formula  space group  system  experiment  theory  remark  result
Br₅K₂Ni  I4mm, No. 107  Se_Br (5-fold site), substituted fraction x = 1/20  -  PBEsol  -  net spin magnetization integrated over the cell 3 μB; maximum spin magnetic moment on a single atom 0.649 μB
Pb₆Se₅Te  C2/m, No. 12  -  -  LDA  doubtful: it includes the strain energy of another functional's geometry  formation energy -0.53 eV atom⁻¹
CoPd₃(110) surface  P4/mmm, No. 123  7.6 Å slab  -  PBEsol+SOC  -  electron work function 5.00 eV
AgBiIn₂Te₂  I4̄m2, No. 119  -  -  PET-OMat-S (machine-learned potential)  -  Hill-averaged shear modulus GH 12.83 GPa; Young's modulus E in the Hill approximation 34.08 GPa; polycrystalline Poisson's ratio ν (Hill average) 0.328; longitudinal sound speed in the polycrystalline material 2.886 km/s; aggregate shear-wave velocity VS 1.459 km/s; θD^el 146.4 K
MgSc₂Se  R3̄m, No. 166  -  -  r2SCAN  -  formation energy -0.86 eV atom⁻¹
IrNbTiV(110) surface  F4̄3m, No. 216  8.7 Å slab  -  LDA  -  average DOS within approximately ±0.2 eV of the Fermi level 1.074 states/eV per atom
Au₂SnY₂  P4₂/mnm, No. 136  -  -  HSE03  -  theoretical band gap 0.00 eV
GeMnZr(010) surface  Pnma, No. 62  5.6 Å slab  -  vdW-DF-C09  doubtful: it includes the strain energy of another functional's geometry  surface energy per unit area 2.50 J/m2
C₇Ta₄Ti₃  R3m, No. 160  Ag_Ti (site 3 of 3), x_Ag = 16.7%  -  PBEsol  -  average DOS within approximately ±0.4 eV of the Fermi level 0.300 states/eV per atom
Heusler AlCo₂Nb  Fm3̄m, No. 225  -  ordered moment = 0.67 μB (for Co)  optB88-vdW  -  average DOS within approximately ±0.4 eV of the Fermi level 0.509 states/eV per atom; maximum spin magnetic moment on a single atom 1.001 μB
Br₄Cl₂TeTl₂(110) surface  C2/m, No. 12  11.9 Å slab  -  r2SCAN  -  ionization potential (IP) 6.71 eV
RbS₂Sc  -  (11-20) film, approx. thickness 10 Å, Cs instead of the outermost Rb  -  PBEsol  -  mean nearest-neighbour distance 2.682 angstrom; vertical distance between the top and bottom atoms 9.042 angstrom; nearest-neighbour distance from a substitution site to the rest of the slab 3.504 angstrom
O₆SeW  R3̄, No. 148  -  -  r2SCAN  -  ρ 6.870 g/cc; mean nearest-neighbour distance 1.795 angstrom; average distance from W to its 6 nearest neighbors 1.907 angstrom; average distance from Se to its 6 nearest neighbors 1.779 angstrom
BiCoLa₄Sb  Amm2, No. 38  -  -  HISS+SOC  -  average volume per atom 30.2 Å³/atom
LaRhPF  P4/nmm  (100) surface, 7.8 Å film  -  HSE06  -  electron work function 3.39 eV
FeLu₂S₄  Fd3̄m, No. 227  Se_S, substituted fraction x = 1/16  -  HSE06  -  average DOS within approximately ±0.4 eV of the Fermi level 0.000 states/eV per atom; net spin magnetization integrated over the cell 16 μB; maximum spin magnetic moment on a single atom 3.632 μB